## ClCuSTe (#14)
HSE06 results
calculated energy gap: 2.03 eV

## Bi2Pd3Se2 (#12)
r²SCAN+rVV10 results
current spin polarisation (positive for majority spin): 0.0 %
rms Fermi velocity: 6.10 10⁵ m/s
smallest unscreened plasma frequency for any polarisation direction: 3.07 eV
ρλ product: 25.8 10⁻¹⁶ Ω m²
product of bulk resistivity and mean free path along the most favourable axis: 21.1 10⁻¹⁶ Ω m²
ρλ along the worst axis: 32.2 10⁻¹⁶ Ω m²

## GaHO2 (#160)
PBEsol results
calculated energy gap: 3.72 eV
experiment: GaHO2 (α, orthorhombic, Pnma): optical gap = 5.27 eV (direct allowed, sol-gel film on quartz annealed at 300 C, UV-VIS absorption)

## Cd2CsHg2La (#164)
r2SCAN results
300 K resistivity of 8-nm-wide square nanowires calculated with the r²SCAN functional: 56.7 μΩ-cm

## SbCl3 (Pnma)
r²SCAN+D3 results
cell volume per atom: 28.8 Å3/atom

## BaPPt (#198)
PBEsol results
E_form: -1.15 eV per atom

## Ca2Cu2HP2 (#187)
r2SCAN results
net spin moment: 0.00 Bohr magnetons per atom

## CsH4InO4 (#5)
r2SCAN results
static k value: 8.7

## AgBi2Zr6 (#189)
PBEsol results
net spin moment: 0.00 Bohr magnetons per atom

## CuK2Se4Ta (#70)
HSE06 results
calculated energy gap: 2.88 eV

## PbGa2Br4 (Cmmm)
r²SCAN+rVV10 results
Brillouin figure (n⁷p²/ρv)_max: 6269.6 10⁻⁹ m² s/kg
dn_avg/dP: 138.44 10⁻³ per GPa
max. stress optical coefficient (SOC): 128.92 per TPa
maximum acousto-optic figure of merit M2 for longitudinal waves: 638.2 10⁻¹⁵ s³/kg

## ZrRe2 (P63/mmc)
r2SCAN results
bandwidth of hyperbolic dispersion: 0.00 eV
chroma: 6
lightness in CIE L*a*b* colour space: 83
a* (CIE 1976 L*a*b*): 2
CIELAB b*: 6
minimum plasma energy over polarizations: 4.05 eV

## Mg2RhSr2 (#129)
r2SCAN results
solar absorptance of a flat surface: 35 %
−ε′/ε″ (633 nm): 0.75
reflectance at 633 nm: 61 %
luminous transmittance in daylight (10 nm film): 48 %
633 nm reflectivity contrast between light polarizations: 11 points
mean interband contribution to Im ε between 800 and 2500 nm: 27.4

## CeKO6SbSr (#146)
r²SCAN+rVV10 results
cell volume per atom: 14.4 Å3/atom

## Br6KV (#15)
r²SCAN+rVV10 results
remark: without LO-TO splitting
highest-frequency Γ mode without LO–TO splitting: 277 cm^-1

## AuCu3-type In3Y (#221)
PBEsol, at 300 K with vibrations results
mean atomic volume at T = 300 K from the PBEsol functional with lattice vibrations: 24.18 Å3/atom
experiment: volume = 24.33 Å³/atom (diffraction)

## antifluorite K2PtCl6 (Fm-3m)
r²SCAN with spin-orbit coupling results
electronic band gap Eg at the r²SCAN+SOC level: 1.91 eV

## AsLaOZn (#166)
HSE06 results
calculated direct gap Eg^dir: 1.66 eV
experiment: AsLaOZn (P4/nmm): optical gap = 1.5 eV (direct allowed; weak absorption tail below 3 eV, assigned with bulk data and calculations, optical absorption)

## As2CaO6 (#162)
r2SCAN results
calculated energy gap: 4.49 eV

## La2MgSi2Te2 (#164)
PBEsol results
ρ(300 K) for 8 nm × 8 nm wire: 37.1 μΩ-cm

## Mo5N6 (P63/mcm)
r2SCAN results
luminous transmittance in daylight (200 nm film): 0.0 %
reflectance at 555 nm: 46 %
−ε′/ε″ (555 nm): 0.00
555 nm reflectivity contrast between light polarizations: 8 points

## WMo2Se6 (P-6m2)
r²SCAN+D4 results
conduction-band density of states effective mass: 3.18 m0
closest approach in energy of the next band to the lowest conduction band in the vicinity of the CBM: 0.01 eV
electron effective mass in the lightest direction: 0.63 m0
heaviest principal electron mass: 4.05 m0
energy separation to the next conduction band at the CBM: 0.01 eV
m*_DOS,h: 2.19 m0

## Al2PdTc (#225)
PBE results
E_form: -0.62 eV per atom

## Bi2Pd (#205)
r2SCAN results
ρ: 11.21 g/cm^3
energy above the convex hull of competing phases: 28 meV/atom
cohesive energy per atom: 3.07 eV per atom
N(EF): 0.37 per eV per atom
experiment: Bi2Pd (α, C2/m): density = 11.65 g/cm³ (X-ray density)

## NaO3Ta (#161)
r2SCAN results
cell volume per atom: 11.8 Å3/atom
experiment: NaO3Ta (Pnma): volume = 12.54 Å³/atom (diffraction)

## HBO2 (P21)
r2SCAN results
net spin moment: 0.00 Bohr magnetons per atom

## O7Tc2 (#61)
r²SCAN+rVV10 results
cell volume per atom: 14.5 Å3/atom
experiment: volume = 15.97 Å³/atom (diffraction)

## Ba5Hf3O15Sb2 (#12)
r²SCAN with independent particles and HSE06's gap, at 589 nm results
double refraction at 589 nm (if that is longer than the direct-gap wavelength): 0.035
refractive index n at 589 nm (below the direct band gap): 2.13

## AuH2P (#122)
an optimally tuned hybrid (PBE-based, with a spin-orbit correction) results
offset of the lowest direct gap above the band gap, calculated with the optimally tuned hybrid: 0.00 eV

## AsHMgNi (#187)
r2SCAN results
net spin moment: 0.00 Bohr magnetons per atom

## PVZr (#62)
r²SCAN, from the optical spectrum results
plasma frequency of the conduction electrons: 2.77 eV

## B2BeNa2O5 (#5)
r2SCAN results
net spin moment: 0.00 Bohr magnetons per atom